DFT results

| crystal | space group | functional | remark | cell volume per atom [Å^3/atom] | experimental value |
|---|---|---|---|---|---|
| Cl2FLa | Cmcm | SevenNet-0+D3(BJ) (machine-learned potential) | - | 23.7 | - |
| GaIn3S8Sr2 | P222 | r²SCAN | - | 25.7 | - |
| rhombohedral BaBiO3 | - | SevenNet-0 (machine-learned potential) | - | 17.2 | volume 16.52 Å³/atom (diffraction) |
| Ti2MoCu | P4/mmm | EAM (force field) | doubtful: it relaxed to a cell whose proportions differ from the given one's by over 8% | 15.8 | - |
| Ca2La2Pd2CuAg | Cm | PBEsol | - | 24.3 | - |
| SrTe2 | I4/mcm | PET-MAD-S 1.6 (machine-learned potential) | - | 35.0 | - |
| Mg6PdRh2 | P-3m1 | r²SCAN | - | 16.7 | - |
| AgCsPRb | Ama2 | PBEsol | - | 31.9 | - |